Simulation summary

Hf2FeIr2CuGa2 (P-4m2) by HSE06 → formation energy -0.58 eV/atom
monoclinic Sc$_2$Zr$_2$N$_3$ (#12) by PBEsol → formation energy -1.75 eV/atom
monoclinic TaCrMo$_4$C$_4$ (#10) by PBEsol → formation energy -0.16 eV/atom
trigonal HfNbWC$_3$ (#156) by PBEsol → formation energy -0.53 eV/atom
Fr3FeF6 (Fm-3m) by r2SCAN → formation energy -2.85 eV/atom
Cd2Zn4S2Te3Se (C2) by optPBE-vdW (remark: doubtful: it includes the strain energy of another functional's geometry) → formation energy -0.43 eV/atom
orthorhombic Zr$_3$Ni$_4$Si$_4$ (#71) by PBEsol → formation energy -0.97 eV/atom
orthorhombic Sr$_2$Ag$_4$TeS$_3$ (#38) by LDA (remark: doubtful: it includes the strain energy of another functional's geometry) → formation energy -0.85 eV/atom
monoclinic BiSb$_3$S$_2$Te$_4$ (#6), isolated sheet, 1 monolayer by r²SCAN+D3(BJ) → formation energy -0.14 eV/atom
Pb2CdS3 (Immm) by PBEsol → formation energy -0.53 eV/atom
cubic SrCaGe (#216) by r2SCAN → formation energy -0.67 eV/atom
orthorhombic Zr$_2$TiPt$_2$NiGe$_3$ (#44) by MACE-MPA-0 (machine-learned potential) → formation energy -0.84 eV/atom
monoclinic VNi$_2$Te$_3$ (#11), isolated sheet, 1 monolayer by HSE06+D3(BJ) (remark: doubtful: it includes the strain energy of another functional's geometry) → formation energy -0.16 eV/atom
Mg2TeS5 (C2/c) by PET-OMat-S (machine-learned potential) → formation energy -0.56 eV/atom
Hf$_2$AlN MAX phase (#194) by PBEsol → formation energy -1.17 eV/atom
trigonal Co$_{10}$NiCu (#156) by HSE06 (remark: doubtful: it includes the strain energy of another functional's geometry) → formation energy 0.02 eV/atom
trigonal Nb$_5$V$_2$CN$_6$ (#156) by PBEsol → formation energy -1.17 eV/atom
orthorhombic BaTeI (#71) by PBEsol+D3(BJ) (remark: doubtful: it includes the strain energy of another functional's geometry) → formation energy -1.64 eV/atom
Ti3Cu3S8 (R-3m) by PBEsol → formation energy -0.98 eV/atom
rhombohedral CdZn$_6$Te$_7$ (#160) by PET-MAD-S 1.6+D3(BJ) (machine-learned potential) → formation energy -0.55 eV/atom
orthorhombic YZn$_3$ (#62) by r2SCAN → formation energy -0.41 eV/atom [observed: formation enthalpy = -158.2 kJ/mol, or -0.4099 eV/atom (powder, 298 K, zinc vapour pressure by dew point)]
rhombohedral MgYPt$_4$Al$_2$ (#166) by PET-OMat-S (machine-learned potential) → formation energy -1.02 eV/atom
hexagonal Fe$_3$Co$_7$ (#187) by PBEsol (remark: doubtful) → formation energy 0.05 eV/atom
tetragonal Ba$_2$MgGa$_7$ (#115) by MACE-MPA-0 (machine-learned potential) → formation energy -0.43 eV/atom